Calculated properties

| crystal | symmetry | theory | remark | result | experiment |
|---|---|---|---|---|---|
| Dy4La3Fe16 | I-42m | GGA-PBE | - | E_f 0.10 eV per atom | - |
| tetragonal HfO7Sr3V | I4mm, #107 | GGA-PBE | - | magnetization M 0.08 μB/atom | - |
| rhombohedral Mo6NiTe8 | R-3, #148 | GGA-PBEsol | - | density of states N(E) averaged over approximately EF ± 0.4 eV 0.670 states/eV per atom | - |
| monoclinic Al3B2InN6 | Cm, #8 | PET-MAD-S 1.6 (machine-learned potential) | - | volume per atom 11.7 Å³/atom | - |
| CdMnSe2 | R3m | GGA-PBE | - | highest spin moment of any atom 4.234 μ_B | - |
| trigonal GaNPSb | P3m1, #156 | SevenNet-0 (machine-learned potential) | doubtful: it relaxed to a cell whose proportions differ from the given one's by over 8% | incompressibility 42 GPa | - |
| tetragonal ClCsI2Pb | P4/mmm, #123 | MACE-MPA-0 (machine-learned potential) | - | lowest q = 0 optical phonon frequency ν_opt (minus sign if imaginary) -34.19 1/cm | - |
| cubic indium(III) arsenide | F-43m, #216 | RPBE | - | volume per atom 30.7 Å³/atom | volume 27.79 Å³/atom (diffraction) |